Calculated properties

Crystal  Symmetry  Case  Functional  Calculated minimum vertical band gap [eV]  lab value
Cu₂ZnGeS₂Se₂  No. 42  constrained to the Cu₂ZnSiS₂Se₂ lattice  rev-vdW-DF2  0.177  Cu2ZnGeS2Se2 (alloy, I-4): band gap = 1.69 eV (film, external quantum efficiency edge)
Ag2ZnSiS4  I-4  on the lattice of Ag2ZnGeS4  TASK  3.131  unstrained Ag2ZnSiS4 (Pc): optical gap = 3.28 eV
indium(II) sulfide  No. 42  -  DD-r2SCANH  2.237  InS (orthorhombic, Pnnm): smallest direct gap = 2.58 eV (single crystal, 10 K, optical absorption)
zinc aluminum selenide  No. 111  -  LDA  2.145  ZnAl2Se4 (I-4): band gap = 3.52 eV (13 K, optical energy gap)
body-centered cubic sulphur hexafluoride  -  -  HSE06+D3  9.319  -
Mg2Hg2S3Se  R3m  -  HSE06  1.125  -
ordered CdSe₀.₅Te₀.₅  No. 160  -  HISS  1.329  -
AlGa₃TiO₈  No. 8  under an applied pressure of 10 GPa  HSE06  4.480  -
HfS3  P21/m  +4.5% uniaxial strain along [010]  TASK  2.165  HfS3 (monoclinic ZrSe3-type, P21/m): smallest direct gap = 2.3 eV (nanostructure, UV-vis-NIR absorption)
SrAsPN₄  No. 9  constrained to the CaAsPN₄ lattice  PBEsol  3.394  -
BaSe2S  P-421m  -2% uniaxial strain along [100]  PBEsol  0.922  -
LuCoH6  R-3m  -  HSE06  3.338  -
BeCu₂BrCl₃  No. 8  (010)-plane biaxial strain: -1.6%  PBEsol  2.122  -
AsSeBr  No. 11  -  HSE06+D3  1.679  -
LiLa2AuO2Se2  P-4m2  +1.6% biaxial strain in the (001) plane  vdW-DF-C09  1.332  -
Ba3SrAg4Te6  Cm  -  HSE06  2.106  -